Computed values

| Formula | Space group | Case | Method | Result | expt. |
|---|---|---|---|---|---|
| MgZn3Se4 | R3m, #160 | - | LDA | hole effective mass (harmonic mean over directions) 0.253 m₀ | - |
| Mg2HgZnSe4 | P4mm, #99 | - | r²SCAN | mean atomic volume 22.4 Å³ per atom | - |
| α-PbO2-type titanium dioxide | - | uniaxial strain ε = +1% along [010] | vdW-DF-cx | hole effective mass (harmonic mean over directions) 1.105 m₀ | unstrained TiO2 (anatase, I41/amd): hole mass 0.8 m_e |
| FeGa2S4 (iron thiogallate) | - | nanosheet, both in-plane lattice constants changed by +0.75% | GGA-PBEsol | average nearest-neighbor distance 2.294 angstrom; vertical distance between the top and bottom atoms 9.065 angstrom; shortest bond length from S to its first coordination sphere 2.232 angstrom; longest S–X distance (X = first-shell neighbor) 2.440 angstrom | - |
| SnCdS2 | P4mm, #99 | - | vdW-DF-cx | Fermi-surface average of vF 3.770 10⁵ m/s | - |
| SnGe | R-3m, #166 | (11-20) biaxial strain, ε∥ = -4.5%, ε⊥ = 0 | r²SCAN | density of states within about 0.2 eV of the Fermi energy 0.143 states/eV per atom; E_strain 52.42 meV/atom; avg. in-plane stress (+ = tension) -6.829 GPa | - |
| GaAuSb | P4/nmm, #129 | - | LDA | electronic DOS g(EF) 0.514 states/eV per atom | - |
| MoTiTe4 | P4/mmm | +0.75% biaxial strain in the (001) plane | HSE06 | maximum local spin moment 1.905 μ_B | - |
| GaAl4PAs4 | R3m | -1% biaxial strain in the (0001) plane | r²SCAN | E_strain 2.503 meV/atom; avg. in-plane stress (+ = tension) -1.840 GPa | - |
| WTiSi2 | Pmc21, #26 | ε_biax = +1% in the (001) plane | GGA-PBEsol | mean atomic volume 14.3 Å³ per atom | - |
| β-calcium | - | - | PET-MAD-S 1.6 (machine-learned potential) | B0 19 GPa | Ca (Fm-3m): bulk modulus 16.8 GPa (compressibility) |
| InBPAs | Pmm2, #25 | - | PET-OMAD-S (machine-learned potential) | B0 89 GPa | - |
| Al3BN4 | P-43m | - | PET-OMat-S (machine-learned potential) | Hill-averaged shear modulus GH 164.2 GPa; Young's modulus (Voigt–Reuss–Hill average) 394.0 GPa; elastic stiffness constant C11 368.0 GPa; elastic stiffness constant C12 143.8 GPa; elastic stiffness constant C44 212.2 GPa | - |
| ScKH2F2 | R3m, #160 | - | rev-vdW-DF2 | me* 6.87 m₀ | - |
| CuPt-ordered GaAlAs2 | R3m, #160 | +3% [0001] uniaxial strain, lateral dimensions fixed | GGA-PBE | average nearest-neighbor distance 2.507 angstrom; shortest bond length from As to its first coordination sphere 2.501 angstrom; longest As–X distance (X = first-shell neighbor) 2.551 angstrom | - |
| LiBO2 (lithium metaborate) | P21/c, #14 | uniaxial strain ε = -2.25% along [001] | GGA-PBEsol | static k value 5.5 | - |
| ScGaBi2O6 | R3, #146 | uniaxial strain ε = -0.8% along [11-20] | GGA-PBE | mean atomic volume 13.3 Å³ per atom | - |
| CoNiGeSi | Pm, #6 | ε_biax = +1% in the (001) plane | LDA | longest Ni–X distance (X = first-shell neighbor) 2.807 angstrom; perpendicular strain ε⊥ along the (001) normal -0.994 % | - |
| Ga6Al2PAs7 | P3m1, #156 | - | MACE-MPA-0 (machine-learned potential) | heat of formation -0.39 eV per atom | - |
| t-hafnium oxide | - | ε_biax = -1% in the (001) plane | CHGNet 0.3.0 (machine-learned potential) | frequency of the lowest Γ-point optical mode (negative values denote imaginary frequencies) -103.5 cm^-1 | - |
| CuIn2SnO6 | P-6m2, #187 | - | BLYP | net magnetic moment μ 0.00 μB per atom | - |
| Mg3As2 (magnesium arsenide) | Pn-3m, #224 | ε_biax = +0.8% in the (001) plane | LDA | calculated band gap 0.60 eV | unstrained Mg3As2 (cubic, Ia-3): band gap 2.6 eV |
| HfNb3CN3 | Amm2 | - | r²SCAN | density of states within about 0.2 eV of the Fermi energy 0.281 states/eV per atom | - |
| SnSSe | Cc, #9 | - | r²SCAN | mean atomic volume 30.7 Å³ per atom | - |
| Fe3AuAlB7 | Pm, #6 | - | GGA-PBE | density of states within about 0.4 eV of the Fermi energy 0.362 states/eV per atom; maximum local spin moment 0.000 μ_B | - |
| Hf3MoN4 | Imm2, #44 | in the unit cell of Hf3ZrN4 | r²SCAN | density of states within about 0.2 eV of the Fermi energy 0.428 states/eV per atom | - |
| MgSnN2 (magnesium tin nitride) | R3m, #160 | - | revPBE+D3(BJ) | frequency of the lowest Γ-point optical mode (negative values denote imaginary frequencies) 117.2 cm^-1 | - |
| defect chalcopyrite zinc indium telluride | - | ε_biax = +1.6% in the (001) plane | GGA-PBE | mean atomic volume 35.8 Å³ per atom | - |
| CuAl2-type dimolybdenum boride | - | ε_biax = +2% in the (001) plane | GGA-PBEsol | mean atomic volume 12.2 Å³ per atom | unstrained Mo2B (I4/mcm): volume 12.15 Å³/atom (diffraction) |
| In2Au2O3S3 | C2, #5 | - | PW91 | hole effective mass (harmonic mean over directions) 0.806 m₀ | - |
| CaMgNH | C2, #5 | - | PET-OMat-S (machine-learned potential) | mean atomic volume 13.4 Å³ per atom | - |
| Co2PtNi | Cmmm, #65 | - | r²SCAN+rVV10 | calculated band gap 0.00 eV | - |